compound & symmetry & theory & remark & highest zone-center phonon [cm⁻¹] & experiment \\
\hline
otavite (cadmium carbonate) & R$\bar{3}$c, no. 167 & RPBE & without LO-TO splitting & 1346 & highest zone-centre phonon 1393 cm⁻¹ (powder, Raman at ambient conditions) \\